Simulation summary

At the HSE06 level, Hf<sub>2</sub>N in I4<sub>1</sub>/amd (keeping the Ti<sub>2</sub>N lattice) shows a calculated energy gap of 0.00 eV.
According to HISS, Ba<sub>2</sub>SrLa<sub>3</sub>Ca<sub>6</sub> in I4mm has a calculated energy gap of 0.00 eV.
According to PBEsol, TiGeSi in C2/m (keeping the MoGeSi lattice) has a calculated energy gap of 0.00 eV.
According to LDA, FeMnO<sub>3</sub> in R-3 has a calculated energy gap of 0.00 eV.
At the HSE06 level, K2HSeI in P21/m shows a calculated energy gap of 4.13 eV.
According to LDA, VCrRu<sub>2</sub> in P4/mmm has a calculated energy gap of 0.00 eV.
According to LDA, alpha-Sn in Fd-3m (+2% biaxial strain parallel to (111), zero out-of-plane strain) has a calculated energy gap of 0.00 eV. When unstrained Sn (α, Fd-3m) is measured, the band gap is 0.0 eV (0 K).
According to N12-SX, ordered In<sub>0.75</sub>Ga<sub>0.25</sub>P<sub>0.75</sub>As<sub>0.25</sub> in Pm (P = 6 GPa) has a calculated energy gap of 1.86 eV.
According to HSE06, ordered Mg<sub>0.5</sub>Hg<sub>0.5</sub>S in P-4m2 (-3% axial strain in the [100] direction) has a calculated energy gap of 1.91 eV.
According to HISS+SOC, Ba<sub>2</sub>Au in P-3m1 has a calculated energy gap of 0.00 eV.
According to HSE06, Lu<sub>3</sub>AgO<sub>6</sub> in P2/m has a calculated energy gap of 2.21 eV.
According to PBEsol, BaSe<sub>3</sub> in P-42<sub>1</sub>m has a calculated energy gap of 0.94 eV. In experiments on BaSe3 (P-421m), the band gap is 1.6 eV (powder, optical absorption edge).